First-principles data

crystal; space group; case; lab value; method; remark; calculated electronic band gap [eV]
CaIr2C2; Fddd; -; -; HSE06; -; 0.00
Ba2SrSeO6; Fm-3m; -; -; HSE06; -; 4.77
LuAlSi2O7; C2; -; -; HSE06; -; 6.72
rutile molybdenum(IV) oxide; P4_2/mnm; -; -; HSE06; -; 0.00
Ba2OsBiO6; R-3; -; -; WC; not the ground state; 0.27
Al4SiC4; P63mc; +0.75% biaxial strain in the (0001) plane; unstrained Al4SiC4 (hexagonal wurtzite-type Al4SiC4, P63mc): band gap = 2.5 eV (phase modulated spectroscopic ellipsometry); HSE06; -; 1.94
HfTa2N; P4/nmm; pressure: 4 GPa; -; r2SCAN+D3(BJ); -; 0.00
NbRh; P4/mmm; +3.6% shear strain between [100] and [001]; unstrained NbRh (L1_0, P4/mmm): band gap = 0 eV (a metal, no gap); HSE06; -; 0.00
LiYRhSb; F-43m; -; -; DD-r2SCANH; -; 1.04
chalcopyrite cadmium germanium diphosphide; -; -; band gap = 1.8 eV (0 K); HISS; -; 2.25
ZrNbN2; Pmmn; -; -; r2SCAN+D3(BJ); -; 0.00
BaAu2SiTe3Se; P1; -0.8% uniaxial strain along [100]; -; evGW0@r2SCAN; -; 1.62
Hf2Ta2CN; Cmmm; -; -; r2SCAN+SOC; -; 0.00
SnSiGe2; P-4m2; at 1 GPa; -; HSE06; -; 0.67
ScPdNi4; F-43m; +3% [110] uniaxial strain; -; GGA-PBEsol; -; 0.00
titanium monoarsenide (TiAs); P6_3/mmc; +4.5% [11-20] uniaxial strain; -; PBEsol+DMFT; -; 0.00
YRh2GeAs; I4mm; -; -; PBEsol+DMFT; -; 0.00
CaAuZn2Si; I4mm; -; -; GAM; -; 0.00
alpha-selenious anhydride; -; shear strain of +0.75% between the [110] and [001] directions; -; GW (G0W0 from r2SCAN); -; 5.59
barium fluosilicate (BaSiF6); Fm-3m; -; -; HISS; -; 10.15
Nb2Au3; Fmmm; -; -; HSE06; -; 0.00
ScTiPt2; P4/mmm; -; -; LDA; -; 0.00
Ru2HfGe2; I4/mmm; -; -; HSE12s; -; 0.00
wurtzite zinc monoxide; -; -2% (10-10) biaxial strain; unstrained ZnO (hexagonal, P63mc): band gap = 3.3 eV; DD-PBE0; -; 2.95